| Compound | Space group | experiment | Method | Remark | Result |
|---|---|---|---|---|---|
| BaFe2PBi | I4mm | - | MACE-MPA-0 (machine-learned potential) | - | elastic tensor component C44 37.04 GPa |
| Fe3SeO6 | R3 | - | PET-OMat-S (machine-learned potential) | - | elastic tensor component C44 52.26 GPa; ν_VRH 0.208; polycrystalline P-wave velocity 5.300 km/s; polycrystalline transverse sound velocity 3.217 km/s; θD from elastic constants 471.4 K |
| molybdenum titanium niobium nitride (MoTi3Nb2N6) | P4/mmm | - | PET-OMat-S (machine-learned potential) | - | elastic tensor component C44 19.25 GPa; ν_VRH 0.382 |
| HfGeO4 | I41md | - | MACE-MPA-0 (machine-learned potential) | - | elastic tensor component C44 104.7 GPa; ν_VRH 0.286; polycrystalline P-wave velocity 6.304 km/s; polycrystalline transverse sound velocity 3.452 km/s; θD from elastic constants 511.9 K |
| Ag6ZnAl intermetallic | P4/mmm | - | PET-OMAD-S (machine-learned potential) | - | elastic tensor component C44 48.43 GPa |
| Nb3V2CN4 | R-3m | - | PET-OMat-S (machine-learned potential) | - | elastic tensor component C44 114.7 GPa; ν_VRH 0.345; polycrystalline P-wave velocity 7.423 km/s; polycrystalline transverse sound velocity 3.610 km/s; θD from elastic constants 556.4 K |
| simple cubic Bi | - | Bi (R-3m): Poisson's ratio 0.33 (isotropic) | GGA-PBEsol | - | elastic tensor component C44 6.50 GPa; ν_VRH 0.335 |
| Pt6AgIn intermetallic | P4/mmm | - | MACE-MPA-0 (machine-learned potential) | - | elastic tensor component C44 76.80 GPa; ν_VRH 0.363; polycrystalline P-wave velocity 3.785 km/s; polycrystalline transverse sound velocity 1.754 km/s; θD from elastic constants 232.1 K |
| SnSi3C4 | P-43m | - | GGA-PBEsol | - | elastic tensor component C44 189.8 GPa; ν_VRH 0.188; Vickers hardness (empirical model) 22.33 GPa; polycrystalline P-wave velocity 9.320 km/s; polycrystalline transverse sound velocity 5.777 km/s; θD from elastic constants 834.0 K |
| BaSrAsCl | P4/mmm | - | PET-OMat-S (machine-learned potential) | - | elastic tensor component C44 12.67 GPa; ν_VRH 0.252; polycrystalline P-wave velocity 3.703 km/s; polycrystalline transverse sound velocity 2.133 km/s; θD from elastic constants 218.4 K |
| In3P2As | P3m1 | - | PBE+D3(BJ) | - | elastic tensor component C44 25.19 GPa; ν_VRH 0.295; Vickers hardness (empirical model) 4.366 GPa; polycrystalline P-wave velocity 4.467 km/s; polycrystalline transverse sound velocity 2.409 km/s; θD from elastic constants 267.8 K |
| SrIn2SbP | P63mc | - | GGA-PBE | - | elastic tensor component C44 23.15 GPa; ν_VRH 0.245; polycrystalline P-wave velocity 3.777 km/s; polycrystalline transverse sound velocity 2.196 km/s; θD from elastic constants 230.8 K |
| CdZn4O5 | R3m | - | MACE-MPA-0 (machine-learned potential) | - | elastic tensor component C44 26.58 GPa; ν_VRH 0.367; polycrystalline P-wave velocity 5.309 km/s; polycrystalline transverse sound velocity 2.433 km/s; θD from elastic constants 345.0 K |
| V6PtPd | P4/mmm | - | MACE-MPA-0 (machine-learned potential) | - | elastic tensor component C44 85.52 GPa |
| Co2AuIn2 intermetallic | P3m1 | - | PET-OMat-S (machine-learned potential) | - | elastic tensor component C44 34.35 GPa |
| GeSiO4 | P-421m | - | rigid-ion Morse (force field) | - | elastic tensor component C44 151.3 GPa |
| ruthenium vanadium oxide (RuVO3) | R3c | - | SevenNet-0 (machine-learned potential) | not the ground state; doubtful: it relaxed to a cell whose proportions differ from the given one's by over 8% | elastic tensor component C44 56.25 GPa; ν_VRH 0.405; polycrystalline P-wave velocity 6.373 km/s; polycrystalline transverse sound velocity 2.542 km/s; θD from elastic constants 389.1 K |
| Na2Si2O5 | P4/mmm | - | SevenNet-l3i5 (machine-learned potential) | doubtful: the cell is unstable against strain in DFT | elastic tensor component C44 69.20 GPa; ν_VRH 0.197 |
| Pt2AgZn | P4/mmm | - | PET-OMAD-S (machine-learned potential) | - | elastic tensor component C44 74.62 GPa; ν_VRH 0.369; polycrystalline P-wave velocity 3.946 km/s; polycrystalline transverse sound velocity 1.796 km/s; θD from elastic constants 245.5 K |
| B2AsPO8 | I-4 | - | MACE-MPA-0 (machine-learned potential) | - | elastic tensor component C44 52.88 GPa |
| TiRuIrAl intermetallic | P4mm | - | GGA-PBE | - | elastic tensor component C44 112.2 GPa; ν_VRH 0.309; polycrystalline P-wave velocity 5.690 km/s; polycrystalline transverse sound velocity 2.991 km/s; θD from elastic constants 410.1 K |
| delta-NbN | - | C44 117 GPa (295 K, neutron scattering), Poisson's ratio 0.26 (sound velocity), Debye temperature 363 K (calorimetric, heat capacity); NbN (hexagonal epsilon-NbN, P63/mmc): longitudinal speed of sound 8.77 km/s (ceramic, 300 K, ultrasonic interferometry), transverse speed of sound 4.91 km/s (ceramic, 300 K, ultrasonic interferometry) | r²SCAN | - | elastic tensor component C44 83.73 GPa; ν_VRH 0.314; polycrystalline P-wave velocity 7.837 km/s; polycrystalline transverse sound velocity 4.079 km/s; θD from elastic constants 616.1 K |
| Au3PdSn4 intermetallic | P-3m1 | - | MACE-MPA-0 (machine-learned potential) | - | elastic tensor component C44 21.67 GPa |
| SnSi5C6 | P3m1 | - | PET-OMat-S (machine-learned potential) | - | elastic tensor component C44 135.2 GPa |
| MnFeNi6 intermetallic | P4/mmm | - | MEAM (force field) | - | elastic tensor component C44 100.8 GPa |
| BaSn2Bi2 intermetallic | P-3m1 | - | PET-OMat-S (machine-learned potential) | - | elastic tensor component C44 9.58 GPa; ν_VRH 0.414 |
| tantalum carbide (Ta5C6) | P63/mcm | - | SevenNet-0 (machine-learned potential) | - | elastic tensor component C44 126.4 GPa |
| Mg2SnSiN4 | I-4 | - | PET-OMat-S+D3(BJ) (machine-learned potential) | - | elastic tensor component C44 120.5 GPa |
| Cu2Fe2AsSb | P4mm | - | PET-OMat-S (machine-learned potential) | - | elastic tensor component C44 36.12 GPa |
| Fe2Co3Pt7Cu2 | P4mm | - | SevenNet-0 (machine-learned potential) | - | elastic tensor component C44 68.93 GPa; ν_VRH 0.361; polycrystalline P-wave velocity 4.172 km/s; polycrystalline transverse sound velocity 1.945 km/s; θD from elastic constants 272.6 K |
| LiSbO2 | R-3m | - | SevenNet-l3i5+D3(BJ) (machine-learned potential) | - | elastic tensor component C44 34.79 GPa |
| Al | Fm-3m | C44 29 GPa (fcc, single crystal), Poisson's ratio 0.33 (>99.5% pure), longitudinal speed of sound 6.26 km/s (293 K, isotropic solid), transverse speed of sound 3.08 km/s (polycrystal, 293 K), Debye temperature 426 K (calorimetric) | PW91 | - | elastic tensor component C44 31.74 GPa; ν_VRH 0.328; polycrystalline P-wave velocity 6.495 km/s; polycrystalline transverse sound velocity 3.287 km/s; θD from elastic constants 430.3 K |